Computed values

Task: estimate the r²SCAN+rVV10 result for layered CoLiO2.
Answer: net magnetic moment 0.0 μB/atom

Task: estimate the r²SCAN+U result for cubic Fe4MnCoO8 (F-43m, No. 216).
Answer: net magnetic moment 0.9 μB/atom
When Co0.5Mn0.5Fe2O4 (Fd-3m) is measured, the saturation moment per atom is 0.53 μB (nanostructure, 4.2 K, VSM to 12 T).

Q: What does DFT (PBEsol) give for cubic ZnNaN (F-43m, No. 216)?
A: The net magnetic moment is 0.0 μB/atom.

Task: estimate the HSEsol result for orthorhombic CuRb2Sb (Cmme, No. 67).
Answer: net magnetic moment 0.0 μB/atom

Task: estimate the r2SCAN meta-GGA result for cubic WCs2Se4 (Fd-3m, No. 227).
Answer: net magnetic moment 0.0 μB/atom

Q: What does r²SCAN+U give for orthorhombic CoLi2Cl4 (Cmmm, No. 65)?
A: The net magnetic moment is 0.0 μB/atom.
Experiment gives CoLi2Cl4 (Cmmm) a saturation moment per atom of 0.34 μB (powder, in a saturating field, 2.5 K, SQUID magnetisation at 70 kOe).

Q: What does r2SCAN meta-GGA give for monoclinic OsBiO4 (C2/c, No. 15)?
A: The net magnetic moment is 0.0 μB/atom.

Task: estimate the r2SCAN meta-GGA result for orthorhombic RuMoSi (Pnma, No. 62).
Answer: net magnetic moment 0.0 μB/atom

Q: What does r2SCAN meta-GGA give for orthorhombic CoFe3B2 (Cmcm, No. 63)?
A: The net magnetic moment is 1.4 μB/atom.

Task: estimate the DFT (PBEsol) result for Th3NbInSn4 (Cmcm).
Answer: net magnetic moment 0.0 μB/atom

Q: What does BEEF-vdW give for tetragonal Mn2AgLi3S4 (I-4, No. 82)?
A: The net magnetic moment is 0.0 μB/atom.

Q: What does r²SCAN+U give for orthorhombic Cr2FeCl6 (Pnnm, No. 58)?
A: The net magnetic moment is 0.4 μB/atom.